Simulation summary

SnSrO₃ (R3̄, rhombohedral), -3% [0001] uniaxial strain by PBEsol → V/N 14 Å3/atom [lab value: unstrained SnSrO3 (Pnma): volume = 13.13 Å³/atom (diffraction)]
HfSc₂O₅ (Cmc2₁, orthorhombic) by MACE-MPA-0 (machine-learned potential) → V/N 14 Å3/atom
VHfN₂ (P4/mmm, tetragonal), spin-paired calculation by r2SCAN → V/N 10 Å3/atom
antiperovskite PtCr₃N, +1.2% equibiaxial strain in (111) by PBE → V/N 11 Å3/atom
ZnSe by PBE+D3 → V/N 23 Å3/atom [lab value: volume = 22.55 Å³/atom (diffraction)]
Nb₂O₅ (Cmmm, orthorhombic), +1.6% [100] uniaxial strain by SevenNet-0 (machine-learned potential) → V/N 15 Å3/atom [lab value: unstrained Nb2O5 (C2/c): volume = 11.91 Å³/atom (diffraction)]
YLuN₂ (P6̄m2, hexagonal), under 5 GPa pressure by PW91+U → V/N 16 Å3/atom
InN (P6₃/mmc, hexagonal) by PBEsol → V/N 13 Å3/atom [lab value: InN (P63mc): volume = 15.39 Å³/atom (diffraction)]
ReTi₃S₈ (Pmm2, orthorhombic) by r²SCAN+D3(BJ) → V/N 19 Å3/atom
ZnTe (F-43m), +2% biaxial strain in the (001) plane by SevenNet-0 (machine-learned potential) → V/N 30 Å3/atom [lab value: unstrained ZnTe (F-43m): volume = 28.22 Å³/atom (diffraction)]
AsCl₃ (R3̄, rhombohedral), under 1 GPa pressure by r²SCAN+D3(BJ) → V/N 27 Å3/atom
ordered In₁.₅Al₀.₅O₃ (R3, rhombohedral) by SevenNet-l3i5+D3(BJ) (machine-learned potential) → V/N 12 Å3/atom
B2 AlSc (Pm3̄m, cubic), -1.5% equibiaxial strain in (001) by MACE-MPA-0 (machine-learned potential) → V/N 19 Å3/atom
NiTi₂HfSi₄ (Pm, monoclinic), under 15 GPa pressure by PBEsol → V/N 13 Å3/atom
Zn2TiSnO6 (R3), +1.5% uniaxial strain along [0001] by rigid-ion Morse (force field) → V/N 11 Å3/atom
SnS2 (I-42d) by PBEsol → V/N 28 Å3/atom
Mo3SiC4 (P-43m) by PBEsol → V/N 12 Å3/atom
NaLiNb2O6 (R3), -2.4% biaxial strain in the (0001) plane by PBEsol → V/N 11 Å3/atom
Ti₂PbSrO₆ (Fm3̄m, cubic), -1% equibiaxial strain in (001) by MACE-MPA-0 (machine-learned potential) → V/N 12 Å3/atom
Al₂ScYO₆ (P3̄m1, trigonal), +1.2% equibiaxial strain in (101̄0) by CHGNet 0.3.0 (machine-learned potential) → V/N 11 Å3/atom
h-MgO (P63/mmc), +0.75% uniaxial strain along [0001] by LDA → V/N 11 Å3/atom [lab value: unstrained MgO (Fm-3m): volume = 9.34 Å³/atom (diffraction)]
ZrTa2NbN4 (Cmmm), at 3 GPa by r2SCAN → V/N 11 Å3/atom
AuCdSb (P4/nmm, tetragonal), under 1 GPa pressure by CHGNet 0.3.0 (machine-learned potential) → V/N 26 Å3/atom
Mg (Fm-3m) by PBE → V/N 23 Å3/atom [lab value: Mg (P63/mmc): volume = 23.24 Å³/atom (diffraction)]